DFT results

TiVGaC [P3̄m1, trigonal]
functional: DFT (r2SCAN)
formation energy: -0.71 eV per atom

KTb₂CuTe₄ [Cmcm, orthorhombic]
functional: DFT (r2SCAN)
G-modulus: 20 GPa
modulus of elasticity in tension: 52 GPa

β-niobium subnitride
functional: OFR2
magnetization M: 0.00 μ_B/atom

Sc3Ti2N4 [C2/m]
functional: DFT (r2SCAN)
magnetization M: 0.00 μ_B/atom

Nb3Cu2 [I4/mmm]
functional: r2SCAN+rVV10
transport spin polarisation P_t (negative for minority spin): 0.00 %
RMS Fermi velocity v_F,rms: 4.99 10⁵ m/s
smallest principal value of the plasma frequency tensor: 4.36 eV
resistivity × mean free path (ρλ): 10.4 10⁻¹⁶ Ω m²
ρ_0λ along the optimal transport axis: 9.0 10⁻¹⁶ Ω m²
resistivity times electron mean free path along the axis where the product is largest: 15.2 10⁻¹⁶ Ω m²

chiolite-type Na₅Cr₃F₁₄
functional: r2SCAN+U
density: 3.30 g cm⁻³
decomposition energy ΔE_d (compound minus competing phases): 6 meV atom⁻¹

Ga₂SiTe [I4̄2d, tetragonal]
functional: an optimally tuned hybrid with spin-orbit coupling
computed energy gap: 1.27 eV

MgSn₂O₃ [Pnma, orthorhombic]
functional: DFT (r2SCAN)
lattice thermal conductivity κ_a at room temperature from r2SCAN BTE calculations: 2.76 W/(m K)
lattice thermal cond. κ_latt ∥ b (T = 300 K, r2SCAN, Boltzmann eq.): 6.34 W/(m K)
lattice thermal conductivity along [001] at room temperature obtained by solving the BTE with r2SCAN force constants: 2.96 W/(m K)
phonon MFP at 50% of cumulative κ_L at room temperature from the Boltzmann transport equation with r2SCAN: 24.7 nm
directionally averaged lattice thermal conductivity κ_l at room temperature for a monoisotopic composition (Peierls–Boltzmann equation, r2SCAN): 4.09 W/(m K)
Γ_4ph/Γ_total of heat-carrying phonons at room temperature (r2SCAN, BTE): 10.4 %

Cu2MgSiSeS3 [Cm]
functional: DFT (r2SCAN)
κ_L along the highest-κ direction at room temperature (r2SCAN, BTE): 5.65 W/(m K)

Sr₄Sn₃O₁₀ [I4/mmm, tetragonal]
functional: hybrid DFT (HSE06)
computed energy gap: 3.73 eV

Ga₂AlN₃ [Imm2, orthorhombic]
functional: DFT (r2SCAN)
lattice thermal conductivity κ_a at room temperature from r2SCAN BTE calculations: 149.82 W/(m K)
lattice thermal cond. κ_latt ∥ b (T = 300 K, r2SCAN, Boltzmann eq.): 114.22 W/(m K)
lattice thermal conductivity along [001] at room temperature obtained by solving the BTE with r2SCAN force constants: 116.92 W/(m K)
phonon MFP at 50% of cumulative κ_L at room temperature from the Boltzmann transport equation with r2SCAN: 376.0 nm
directionally averaged lattice thermal conductivity κ_l at room temperature for a monoisotopic composition (Peierls–Boltzmann equation, r2SCAN): 137.00 W/(m K)
Γ_4ph/Γ_total of heat-carrying phonons at room temperature (r2SCAN, BTE): 2.5 %

Ca₂MgPd₂ (001) surface [Immm, orthorhombic]
functional: DFT (PBEsol)
work function Φ: 2.49 eV

HfZr₄N₄ [C2/m, monoclinic]
functional: r2SCAN, Reuss's bound at 300 K
Reuss bulk modulus K_R at room temperature (r2SCAN): 213.1 GPa

M-type gadolinium orthotantalate
functional: r2SCAN, Reuss's bound at 300 K
Reuss bulk modulus K_R at room temperature (r2SCAN): 148.7 GPa

As4S5 [P21/m]
functional: r2SCAN+rVV10
formation energy: -0.16 eV per atom

Mg₂NbN₂ [P3̄m1, trigonal]
functional: r2SCAN+rVV10
bulk modulus K: 134 GPa

Na2Al2Te3S [C2]
functional: hybrid DFT (HSE06)
HSE06 maximum zone-center phonon frequency without the non-analytical term correction: 417 cm⁻¹
HSE06 integrated intensity of the strongest infrared band: 720 km/mol per formula unit
total IR intensity per unit volume (HSE06): 10.34 km/mol per Å³
HSE06 intensity of the strongest IR band as a share of the total IR intensity: 28 %
ν (strongest IR line, HSE06): 417 cm⁻¹

orthorhombic distrontium germanide (001) surface [Pnma, orthorhombic]
functional: DFT (r2SCAN)
ionization energy: 2.47 eV

Li₃CdIn [R3m, rhombohedral]
functional: DFT (PBEsol)
formation energy: -0.29 eV per atom

orthorhombic Y₂TiO₅
functional: r2SCAN+rVV10
magnetization M: 0.00 μ_B/atom

cubic perovskite barium metastannate (211) surface
functional: r2SCAN+rVV10
γ_surf: 1.65 J m⁻²

Mg₂Te₃O₈ [C2/c, monoclinic]
functional: DFT (r2SCAN)
formation energy: -1.77 eV per atom

Lu2O2S [P-3m1]
functional: r2SCAN, of the electrons alone, at long wavelengths
birefringence Δn: 0.017
refractive index n: 2.210

CsTaB₂O₆ [Pmn2₁, orthorhombic]
functional: DFT (r2SCAN)
magnetization M: 0.00 μ_B/atom

rock salt scandium monoselenide
functional: DFT (PBEsol)
ρ(300 K) for 8 nm × 8 nm wire: 47.5 μΩ·cm

AgIn₂SbTe₂ [I4̄m2, tetragonal]
functional: DFT (r2SCAN)
computed Kane parameter E_p for the transition across the lowest direct bandgap: 4.90 eV

YBi₂O₄Br [P4/mmm, tetragonal]
functional: r2SCAN+rVV10
atomic volume: 17.1 A^3/atom
experiment: volume = 17.10 Å³/atom (diffraction)

dehydroxylated pyrophyllite (Al2Si4O11) [P-1]
functional: r2SCAN+rVV10
density: 2.62 g cm⁻³
decomposition energy ΔE_d (compound minus competing phases): 56 meV atom⁻¹
cohesive energy: 6.52 eV per atom

Ca₅VO₆ [C2/m, monoclinic]
functional: DFT (r2SCAN)
magnetization M: 0.00 μ_B/atom

Bi2MgTiO6 [R3]
functional: r2SCANh
computed min. direct gap: 4.03 eV
computed band-gap energy (incl. SOC): 3.62 eV
density: 7.76 g cm⁻³
decomposition energy ΔE_d (compound minus competing phases): 19 meV atom⁻¹

orthorhombic lanthanum scandium oxide [Pnma, orthorhombic]
functional: DFT (r2SCAN)
formation energy: -3.85 eV per atom

FeGe₃ [P1̄, triclinic]
functional: DFT (r2SCAN)
max. atomic moment: 1.19 μB
saturation magnetization: 0.00 T
magnitude of the spin polarization at the Fermi level: 0.00 %
ferromagnetic stabilization energy relative to the lowest competing magnetic order: -32 meV per magnetic atom